PBEsol, harmonic predicts that ordered PdIn<sub>0.5</sub>Al<sub>0.5</sub> (Fm-3m) has a lowest Γ-point optical phonon frequency (PBEsol, negative if imaginary) of 108 1/cm, a PBEsol wavenumber of the highest mode at q = 0 with no LO-TO correction of 214 1/cm, a lowest cell-doubling zone-boundary phonon frequency from PBEsol (imaginary frequencies given as negative) of 28 1/cm, an ω of the most unstable phonon (PBEsol, imaginary given as negative, 0 if none) of 0 1/cm, a PBEsol highest phonon frequency ω<sub>max</sub> of 248 1/cm and an average phonon frequency (PBEsol) of 137 1/cm. PBEsol, harmonic predicts that LiGaGe-type lithium zinc antimonide (element: Sb) has a lowest Γ-point optical phonon frequency (PBEsol, negative if imaginary) of 63 1/cm, a PBEsol wavenumber of the highest mode at q = 0 with no LO-TO correction of 262 1/cm, a lowest cell-doubling zone-boundary phonon frequency from PBEsol (imaginary frequencies given as negative) of 20 1/cm, a largest imaginary phonon frequency from PBEsol (shown as negative, 0 if none) of 0 1/cm, a PBEsol highest phonon frequency ω<sub>max</sub> of 282 1/cm and an average phonon frequency (PBEsol) of 153 1/cm. Experiment gives NaInS2 (rhombohedral layered, R-3m) a highest zone-centre phonon of 293 cm⁻¹ (film, 300 K, Raman). PBEsol, harmonic gives sodium indium sulfide (NaInS<sub>2</sub>) (R-3m) a lowest Γ-point optical phonon frequency (PBEsol, negative if imaginary) of 122 1/cm, a PBEsol wavenumber of the highest mode at q = 0 with no LO-TO correction of 283 1/cm, a lowest cell-doubling zone-boundary phonon frequency from PBEsol (imaginary frequencies given as negative) of 45 1/cm, a largest imaginary phonon frequency from PBEsol (shown as negative, 0 if none) of 0 1/cm, a PBEsol highest phonon frequency ω<sub>max</sub> of 307 1/cm and an average phonon frequency (PBEsol) of 174 1/cm. In experiments on LaB6 (Pm-3m), the highest zone-centre phonon is 1258 cm⁻¹ (A1g, highest Raman-active mode, Raman scattering). PBEsol, harmonic gives lanthanum hexaboride (Pm-3m) (element: La) a lowest Γ-point optical phonon frequency (PBEsol, negative if imaginary) of 186 1/cm, a PBEsol wavenumber of the highest mode at q = 0 with no LO-TO correction of 1287 1/cm, a lowest cell-doubling zone-boundary phonon frequency from PBEsol (imaginary frequencies given as negative) of 97 1/cm, a largest imaginary phonon frequency from PBEsol (shown as negative, 0 if none) of 0 1/cm, a PBEsol highest phonon frequency ω<sub>max</sub> of 1287 1/cm and an average phonon frequency (PBEsol) of 602 1/cm. In experiments on K3Nb(O2)4 (I-42m), the highest zone-centre phonon is 840 cm⁻¹ (powder, room-temperature Raman). PBEsol, harmonic gives K3Nb(O2)4 (I-42m) a lowest Γ-point optical phonon frequency (PBEsol, negative if imaginary) of 27 1/cm, a PBEsol wavenumber of the highest mode at q = 0 with no LO-TO correction of 910 1/cm, a lowest cell-doubling zone-boundary phonon frequency from PBEsol (imaginary frequencies given as negative) of -24 1/cm, a largest imaginary phonon frequency from PBEsol (shown as negative, 0 if none) of -24 1/cm and a PBEsol highest phonon frequency ω<sub>max</sub> of 910 1/cm. PBEsol, harmonic predicts that sodium samarium manganese oxide (NaSmMnO<sub>4</sub>) (I4mm) has a lowest Γ-point optical phonon frequency (PBEsol, negative if imaginary) of 118 1/cm, a PBEsol wavenumber of the highest mode at q = 0 with no LO-TO correction of 662 1/cm, a lowest cell-doubling zone-boundary phonon frequency from PBEsol (imaginary frequencies given as negative) of -33 1/cm, a largest imaginary phonon frequency from PBEsol (shown as negative, 0 if none) of -33 1/cm and a PBEsol highest phonon frequency ω<sub>max</sub> of 820 1/cm. PBEsol, harmonic gives Li3YSb2 (P-3m1) (element: Sb) a lowest Γ-point optical phonon frequency (PBEsol, negative if imaginary) of 95 1/cm, a PBEsol wavenumber of the highest mode at q = 0 with no LO-TO correction of 403 1/cm, a lowest cell-doubling zone-boundary phonon frequency from PBEsol (imaginary frequencies given as negative) of 49 1/cm, a largest imaginary phonon frequency from PBEsol (shown as negative, 0 if none) of 0 1/cm, a PBEsol highest phonon frequency ω<sub>max</sub> of 415 1/cm and an average phonon frequency (PBEsol) of 210 1/cm. As measured, CsI3 (Pnma) has a highest zone-centre phonon of 149 cm⁻¹ (far-IR spectroscopy). PBEsol, harmonic gives cesium triiodide (R-3m) (element: Cs) a lowest Γ-point optical phonon frequency (PBEsol, negative if imaginary) of 34 1/cm, a PBEsol wavenumber of the highest mode at q = 0 with no LO-TO correction of 138 1/cm, a lowest cell-doubling zone-boundary phonon frequency from PBEsol (imaginary frequencies given as negative) of 5 1/cm, a largest imaginary phonon frequency from PBEsol (shown as negative, 0 if none) of 0 1/cm, a PBEsol highest phonon frequency ω<sub>max</sub> of 172 1/cm and an average phonon frequency (PBEsol) of 58 1/cm. PBEsol, harmonic gives cesium lanthanum oxide (CsLaO<sub>2</sub>) (P6<sub>3</sub>/mmc) a lowest Γ-point optical phonon frequency (PBEsol, negative if imaginary) of 33 1/cm, a PBEsol wavenumber of the highest mode at q = 0 with no LO-TO correction of 422 1/cm, a lowest cell-doubling zone-boundary phonon frequency from PBEsol (imaginary frequencies given as negative) of 19 1/cm, a largest imaginary phonon frequency from PBEsol (shown as negative, 0 if none) of 0 1/cm, a PBEsol highest phonon frequency ω<sub>max</sub> of 453 1/cm and an average phonon frequency (PBEsol) of 191 1/cm. PBEsol, harmonic gives Li<sub>3</sub>ZnSbO<sub>5</sub> (Cm) (element: Sb) a lowest Γ-point optical phonon frequency (PBEsol, negative if imaginary) of 120 1/cm, a PBEsol wavenumber of the highest mode at q = 0 with no LO-TO correction of 628 1/cm, a lowest cell-doubling zone-boundary phonon frequency from PBEsol (imaginary frequencies given as negative) of 35 1/cm, a largest imaginary phonon frequency from PBEsol (shown as negative, 0 if none) of 0 1/cm, a PBEsol highest phonon frequency ω<sub>max</sub> of 737 1/cm and an average phonon frequency (PBEsol) of 349 1/cm. PBEsol, harmonic gives lutetium aluminum silicide (LuAl<sub>2</sub>Si<sub>2</sub>) (P-3m1) a lowest Γ-point optical phonon frequency (PBEsol, negative if imaginary) of 156 1/cm, a PBEsol wavenumber of the highest mode at q = 0 with no LO-TO correction of 389 1/cm, a lowest cell-doubling zone-boundary phonon frequency from PBEsol (imaginary frequencies given as negative) of 62 1/cm, a largest imaginary phonon frequency from PBEsol (shown as negative, 0 if none) of 0 1/cm, a PBEsol highest phonon frequency ω<sub>max</sub> of 390 1/cm and an average phonon frequency (PBEsol) of 236 1/cm. PBEsol, harmonic gives CrV<sub>4</sub>CN<sub>4</sub> (Amm2) a lowest Γ-point optical phonon frequency (PBEsol, negative if imaginary) of 160 1/cm, a PBEsol wavenumber of the highest mode at q = 0 with no LO-TO correction of 717 1/cm, a lowest cell-doubling zone-boundary phonon frequency from PBEsol (imaginary frequencies given as negative) of 81 1/cm, a largest imaginary phonon frequency from PBEsol (shown as negative, 0 if none) of 0 1/cm, a PBEsol highest phonon frequency ω<sub>max</sub> of 735 1/cm and an average phonon frequency (PBEsol) of 485 1/cm. PBEsol, harmonic gives osmium aluminum silicide (Os<sub>2</sub>AlSi) (Fm-3m) a lowest Γ-point optical phonon frequency (PBEsol, negative if imaginary) of 129 1/cm, a PBEsol wavenumber of the highest mode at q = 0 with no LO-TO correction of 373 1/cm, a lowest cell-doubling zone-boundary phonon frequency from PBEsol (imaginary frequencies given as negative) of 53 1/cm, a largest imaginary phonon frequency from PBEsol (shown as negative, 0 if none) of 0 1/cm, a PBEsol highest phonon frequency ω<sub>max</sub> of 403 1/cm and an average phonon frequency (PBEsol) of 229 1/cm. PBEsol, harmonic predicts that the Ba-In-Ga compound BaIn<sub>2</sub>Ga<sub>2</sub> (I4/mmm) has a lowest Γ-point optical phonon frequency (PBEsol, negative if imaginary) of 49 1/cm, a PBEsol wavenumber of the highest mode at q = 0 with no LO-TO correction of 214 1/cm, a lowest cell-doubling zone-boundary phonon frequency from PBEsol (imaginary frequencies given as negative) of 49 1/cm, a largest imaginary phonon frequency from PBEsol (shown as negative, 0 if none) of 0 1/cm, a PBEsol highest phonon frequency ω<sub>max</sub> of 214 1/cm and an average phonon frequency (PBEsol) of 106 1/cm. PBEsol, harmonic gives sodium fluoroborate (I4<sub>1</sub>/a) a lowest Γ-point optical phonon frequency (PBEsol, negative if imaginary) of 84 1/cm, a PBEsol wavenumber of the highest mode at q = 0 with no LO-TO correction of 1083 1/cm, a lowest cell-doubling zone-boundary phonon frequency from PBEsol (imaginary frequencies given as negative) of 19 1/cm, a largest imaginary phonon frequency from PBEsol (shown as negative, 0 if none) of 0 1/cm, a PBEsol highest phonon frequency ω<sub>max</sub> of 1150 1/cm and an average phonon frequency (PBEsol) of 399 1/cm. PBEsol, harmonic predicts that TiBeB (Imma) has a lowest Γ-point optical phonon frequency (PBEsol, negative if imaginary) of 277 1/cm, a PBEsol wavenumber of the highest mode at q = 0 with no LO-TO correction of 908 1/cm, a lowest cell-doubling zone-boundary phonon frequency from PBEsol (imaginary frequencies given as negative) of 58 1/cm, a largest imaginary phonon frequency from PBEsol (shown as negative, 0 if none) of 0 1/cm, a PBEsol highest phonon frequency ω<sub>max</sub> of 911 1/cm and an average phonon frequency (PBEsol) of 474 1/cm. PBEsol, harmonic predicts that B2 ScMg has a lowest Γ-point optical phonon frequency (PBEsol, negative if imaginary) of 265 1/cm, a PBEsol wavenumber of the highest mode at q = 0 with no LO-TO correction of 265 1/cm, a lowest cell-doubling zone-boundary phonon frequency from PBEsol (imaginary frequencies given as negative) of 68 1/cm, an ω of the most unstable phonon (PBEsol, imaginary given as negative, 0 if none) of 0 1/cm, a PBEsol highest phonon frequency ω<sub>max</sub> of 265 1/cm and an average phonon frequency (PBEsol) of 179 1/cm. PBEsol, harmonic gives the Li-Mg-Pt compound LiMg<sub>2</sub>Pt<sub>2</sub> (Immm) a lowest Γ-point optical phonon frequency (PBEsol, negative if imaginary) of 75 1/cm, a PBEsol wavenumber of the highest mode at q = 0 with no LO-TO correction of 542 1/cm, a lowest cell-doubling zone-boundary phonon frequency from PBEsol (imaginary frequencies given as negative) of 15 1/cm, a largest imaginary phonon frequency from PBEsol (shown as negative, 0 if none) of 0 1/cm, a PBEsol highest phonon frequency ω<sub>max</sub> of 551 1/cm and an average phonon frequency (PBEsol) of 203 1/cm. PBEsol, harmonic gives ZnBrCl (Pna2<sub>1</sub>) a lowest Γ-point optical phonon frequency (PBEsol, negative if imaginary) of 34 1/cm, a PBEsol wavenumber of the highest mode at q = 0 with no LO-TO correction of 306 1/cm, a lowest cell-doubling zone-boundary phonon frequency from PBEsol (imaginary frequencies given as negative) of 21 1/cm, a largest imaginary phonon frequency from PBEsol (shown as negative, 0 if none) of 0 1/cm, a PBEsol highest phonon frequency ω<sub>max</sub> of 308 1/cm and an average phonon frequency (PBEsol) of 141 1/cm. PBEsol, harmonic gives Sc<sub>2</sub>MoC<sub>2</sub>N (P6<sub>3</sub>/mmc) (at: M) a lowest Γ-point optical phonon frequency (PBEsol, negative if imaginary) of 95 1/cm, a PBEsol wavenumber of the highest mode at q = 0 with no LO-TO correction of 639 1/cm, a lowest cell-doubling zone-boundary phonon frequency from PBEsol (imaginary frequencies given as negative) of 50 1/cm, a largest imaginary phonon frequency from PBEsol (shown as negative, 0 if none) of 0 1/cm, a PBEsol highest phonon frequency ω<sub>max</sub> of 667 1/cm and an average phonon frequency (PBEsol) of 392 1/cm. PBEsol, harmonic gives RaHBr (P4/nmm) a lowest Γ-point optical phonon frequency (PBEsol, negative if imaginary) of 57 1/cm, a PBEsol wavenumber of the highest mode at q = 0 with no LO-TO correction of 825 1/cm, a lowest cell-doubling zone-boundary phonon frequency from PBEsol (imaginary frequencies given as negative) of 24 1/cm, a largest imaginary phonon frequency from PBEsol (shown as negative, 0 if none) of 0 1/cm, a PBEsol highest phonon frequency ω<sub>max</sub> of 907 1/cm and an average phonon frequency (PBEsol) of 301 1/cm. PBEsol, harmonic predicts that lithium rhodium antimonide (LiRh<sub>2</sub>Sb) (Fm-3m) (element: Sb) has a lowest Γ-point optical phonon frequency (PBEsol, negative if imaginary) of 169 1/cm, a PBEsol wavenumber of the highest mode at q = 0 with no LO-TO correction of 399 1/cm, a lowest cell-doubling zone-boundary phonon frequency from PBEsol (imaginary frequencies given as negative) of 95 1/cm, a largest imaginary phonon frequency from PBEsol (shown as negative, 0 if none) of 0 1/cm, a PBEsol highest phonon frequency ω<sub>max</sub> of 405 1/cm and an average phonon frequency (PBEsol) of 216 1/cm. Experimentally, In2Si2O7 (C2/m) has a highest zone-centre phonon of 1175 cm⁻¹ (infrared spectroscopy). PBEsol, harmonic predicts that thortveitite-type indium disilicate has a lowest Γ-point optical phonon frequency (PBEsol, negative if imaginary) of 107 1/cm, a PBEsol wavenumber of the highest mode at q = 0 with no LO-TO correction of 1121 1/cm, a lowest cell-doubling zone-boundary phonon frequency from PBEsol (imaginary frequencies given as negative) of 67 1/cm, a largest imaginary phonon frequency from PBEsol (shown as negative, 0 if none) of 0 1/cm, a PBEsol highest phonon frequency ω<sub>max</sub> of 1182 1/cm and an average phonon frequency (PBEsol) of 442 1/cm. PBEsol, harmonic gives sodium metavanadate (R-3) a lowest Γ-point optical phonon frequency (PBEsol, negative if imaginary) of 168 1/cm, a PBEsol wavenumber of the highest mode at q = 0 with no LO-TO correction of 827 1/cm, a lowest cell-doubling zone-boundary phonon frequency from PBEsol (imaginary frequencies given as negative) of 75 1/cm, a largest imaginary phonon frequency from PBEsol (shown as negative, 0 if none) of -29 1/cm and a PBEsol highest phonon frequency ω<sub>max</sub> of 859 1/cm.